DFT results

According to r²SCAN, hexagonal BaMnCO₃F₂ (P6₃/m) has a volume of 13 Å^3/atom. In experiments on BaMnCO3F2 (P63/m), the volume is 12.95 Å³/atom (diffraction).
According to r²SCAN, scheelite-type potassium metaperiodate has a volume of 17 Å^3/atom. As measured, it has a volume of 17.49 Å³/atom (diffraction).
According to r²SCAN, Cu3ScS4 (R3m) has a volume of 17 Å^3/atom.
At the r²SCAN level, LiAsSe (P21/m) shows a volume of 23 Å^3/atom.
According to r²SCAN, tetragonal InAu₂Sc₂ (P4₂/mnm) has a volume of 20 Å^3/atom.
According to PBE, stannite-type CuMn2InSe4 (I-42m) has a volume of 25 Å^3/atom.
At the r²SCAN+D4 level, orthorhombic SbBO₃ (Pna2₁) shows a volume of 14 Å^3/atom.
According to r²SCAN+D3, monoclinic elemental iodine (C2/m) (no spin) has a volume of 42 Å^3/atom. As measured, I (Cmce) has a volume of 42.63 Å³/atom (diffraction).
At the r²SCAN level, orthorhombic TaTiN₃ (Pnma) shows a volume of 9 Å^3/atom.
According to r²SCAN+U, monoclinic Mo₂LiF₇ (C2/m) has a volume of 13 Å^3/atom.
According to PBE, tetragonal VBa₃O₅ (I4/mcm) has a volume of 18 Å^3/atom.
At the r²SCAN+rVV10 level, orthorhombic cobalt(III) oxide hydroxide (Pnma) shows a volume of 7 Å^3/atom. Experiment gives CoO(OH) (P63/mmc) a volume of 7.77 Å³/atom (diffraction).
According to r²SCAN, CoAuGa3 (P4/nmm) has a volume of 16 Å^3/atom.
At the PBE level, monoclinic Ta₂HfB₆ (C2/m) shows a volume of 9 Å^3/atom.
At the r²SCAN+rVV10 level, trigonal Ta₅Ti₄C₈O₂ (P-3m1) shows a volume of 11 Å^3/atom.
According to r²SCAN, orthorhombic TiLuO₃ (Pnma) has a volume of 11 Å^3/atom.